Computed values

With vdW-DF-cx, we obtain for Ta3B4 (Immm, no. 71) a N(E) within ~0.4 eV of EF of 0.271 states/eV per atom.
With DFT-PBEsol, we obtain for InSc2Se (R3m, no. 160) (remark: without LO-TO splitting) an ω_max(Γ) of 275 1/cm.
With DFT-HSE06, we obtain for B2CS (I-42d, no. 122) a computed lowest direct band-gap energy E_dir of 2.237 eV and a hole conductivity effective mass (directional harmonic mean) of 0.325 mₑ.
With DFT-PBEsol, we obtain for hafnium germanate (Pmn21, no. 31) a volume per atom of 10.5 Å3/atom. Experiment gives HfGeO4 (I41/a) a volume of 10.34 Å³/atom (diffraction).
Calculations on disilicon dinitride oxide (Cmc21, no. 36) with MS-PBEl yield a computed band gap of 5.55 eV.
Calculations on Zn2CdSe3 (Imm2, no. 44) (P = 1 GPa) with DFT (LDA) yield a volume per atom of 23.1 Å3/atom.
With DFT-r2SCAN, we obtain for ZnIr3 (Pmmm, no. 47) a computed band gap of 0.00 eV.
Calculations on InAcSe2 (P21/m, no. 11) with DFT-PBEsol (remark: without LO-TO splitting) yield an ω_max(Γ) of 182 1/cm.
Calculations on Zn3SnMgO5 (Imm2, no. 44) with DFT-r2SCAN yield a heat of formation of -1.66 eV/atom.
With DFT-r2SCAN, we obtain for SnPd2La2 (Immm, no. 71) an electron-phonon resistivity at 300 K of 49.0 μΩ·cm.
With DFT-HSE06, we obtain for V2Pd5Pt (I4/mmm) (remark: not the ground state) a transverse wave speed cT in a polycrystalline solid of 2.618 km/s and a Debye temperature from elastic wave velocities of 354.5 K.
With MACE-MPA-0 (machine-learned potential), we obtain for Sc2O2S (P-3m1) a heat of formation of -3.15 eV/atom. Experiment gives Sc2O2S (hexagonal, P63/mmc) a formation enthalpy of -1828 kJ/mol (298 K).
Calculations on BaSrCd2F8 (Cm) with SevenNet-l3i5 (machine-learned potential) (remark: doubtful: the cell and its end members may not have kept one structure) yield a mixing energy relative to BaCdF4 and SrCdF4 in the Cmc21 structure of 4.155 meV atom⁻¹.
Calculations on CdPb2I6 (P-31m, no. 162) (-0.75% equibiaxial strain in (0001)) with PET-OMAD-S+D3(BJ) (machine-learned potential) yield a softest optical mode frequency at q = 0 (negative if unstable) of 12.77 1/cm.
With DFT-r2SCAN, we obtain for MgNi2Al (P4/mmm) (+2.25% uniaxial strain along [110]) a volume per atom of 12.9 Å3/atom.
Calculations on Ga6Ca4O13 (I-43m, no. 217) with MACE-MPA-0 (machine-learned potential) yield a softest optical mode frequency at q = 0 (negative if unstable) of 57.88 1/cm.
Calculations on Bi4Pt4Ti2Hf (I-42m, no. 121) with DFT-r2SCAN yield a softest optical mode frequency at q = 0 (negative if unstable) of 65.05 1/cm, a κl,avg (300 K) of 5.955 W/m-K, a lattice contribution to the thermal conductivity normal to the c axis at 300 K of 5.992 W/m-K, a lattice thermal conductivity in the c direction at 300 K of 5.880 W/m-K and a direction-averaged lattice contribution to the thermal conductivity at 300 K with every element isotopically pure of 6.002 W/m-K.
With DFT-HSE06, we obtain for Cd4MgSe2Te3 (R3m, no. 160) (P = 4 GPa) a volume per atom of 29.9 Å3/atom.
With r2SCAN+SOC, we obtain for D019 GaFe3 (P63/mmc, no. 194) (under uniaxial strain of +1.6% in the [0001] direction, other dimensions fixed) a N(E) within ~0.2 eV of EF of 0.542 states/eV per atom, a maximum site-projected spin moment of 2.520 μ_B and a largest magnitude of the atomic orbital moment μL of 0.045 μ_B. In experiments on unstrained GaFe3 (Fm-3m), the ordered moment is 2.5 μB (for Fe).
With PET-OMat-S (machine-learned potential), we obtain for AuYNa2I5Br (P1, no. 1) a softest optical mode frequency at q = 0 (negative if unstable) of 23.72 1/cm.
Calculations on Co2B (C2/m) with DFT-r2SCAN (remark: without LO-TO splitting) yield an ω_max(Γ) of 723 1/cm.
Calculations on fluorite-type In2Pt (-2.4% equibiaxial strain in (111)) with DFT-r2SCAN yield a softest optical mode frequency at q = 0 (negative if unstable) of 134.6 1/cm.
With DFT-PBEsol, we obtain for IrRuO4 (Cmmm) (1 + 1 superlattice) a bulk modulus of 293 GPa.
With DFT-r2SCAN, we obtain for Fr3HBr2 (P-3m1, no. 164) a computed band gap of 2.97 eV.